Computed values

## CuScSe2 in C2/m
HSE06 results
computed least direct gap: 1.39 eV
computed band gap with spin-orbit coupling: 1.31 eV

## NaC3H2O3N3·H2O in P-1
r²SCAN+rVV10 results
computed least direct gap: 5.17 eV
observed: optical gap 5.06 eV (powder, UV/Vis absorption edge)

## 2H-silver gallium oxide
GW (G0W0@r²SCAN) results
computed least direct gap: 3.62 eV
quasiparticle weight at valence top: 0.76
quasiparticle weight at conduction bottom: 0.80
computed band gap with spin-orbit coupling: 2.21 eV
computed least direct gap with spin-orbit coupling: 3.58 eV
observed: AgGaO2 (R-3m): optical gap 2.4 eV (powder, optical onset); AgGaO2 (β, cristobalite structure, Pna21): band gap 2.18 eV

## dimanganese trioxide in R-3
HSE06 results
computed least direct gap: 2.34 eV
observed: Mn2O3 (ζ, perovskite, P-1): band gap 0.45 eV (direct)

## CaIrP2Rh in P3_221
r2SCAN results
computed least direct gap: 0.46 eV
computed band gap with spin-orbit coupling: 0.32 eV

## C15H15N3OS in P-1
HSE06 results
computed least direct gap: 3.38 eV
computed band gap with spin-orbit coupling: 3.30 eV

## Cs2HgS8Sb4 in P-1
HSE06 results
computed least direct gap: 2.53 eV
computed band gap with spin-orbit coupling: 2.47 eV
computed least direct gap with spin-orbit coupling: 2.51 eV

## C6H10N2O2 in P-1
HSE06 results
computed least direct gap: 5.99 eV
computed band gap with spin-orbit coupling: 5.94 eV

## CaCeN2 in R-3m
HSE06 results
computed least direct gap: 2.47 eV
computed band gap with spin-orbit coupling: 2.38 eV

## KYZnBr6 in P-31c
HSE06 results
computed least direct gap: 4.76 eV
computed band gap with spin-orbit coupling: 4.60 eV
computed least direct gap with spin-orbit coupling: 4.60 eV

## AsGe2Hg2P3 in C2
HSE06 results
computed least direct gap: 0.49 eV
computed band gap with spin-orbit coupling: 0.47 eV
computed least direct gap with spin-orbit coupling: 0.47 eV

## LaO7Ti3 in P2_1/m
HSE06 results
computed least direct gap: 1.37 eV

## Rb3Pm3PaS8 in R-3m
HSE06 results
remark: 4f levels left out
computed least direct gap: 1.71 eV

## Cl2O2Zn in P-1
HSE06 results
computed least direct gap: 4.99 eV

## BePRb in C2/m
HSE06 results
computed least direct gap: 2.80 eV
computed band gap with spin-orbit coupling: 2.71 eV

## Rb2Te4UY in P2/m
HSE06 results
computed least direct gap: 1.34 eV

## CsDySe3Zn in Cmcm
r²SCAN+rVV10 results
remark: 4f levels left out
computed least direct gap: 2.58 eV

## B4BaS7 in Pmn2_1
HSE06 results
computed least direct gap: 3.78 eV
computed band gap with spin-orbit coupling: 3.76 eV

## KO5SiU in C2/c
HSE06 results
computed least direct gap: 3.94 eV

## C8H8Ag2CoN6O11 in P-1
HSE06 results
computed least direct gap: 3.48 eV

## CsKRhF6 in P312
HSE06 results
computed least direct gap: 2.39 eV

## Ba3HfIr2O9 in P6_3/mmc
HSE06 results
computed least direct gap: 1.44 eV
computed band gap with spin-orbit coupling: 1.21 eV
computed least direct gap with spin-orbit coupling: 1.53 eV

## Mn2O6Rh in P-31m
HSE06 results
computed least direct gap: 1.41 eV

## CaH4MgNi in P2_13
HSE06 results
computed least direct gap: 2.99 eV
computed band gap with spin-orbit coupling: 2.85 eV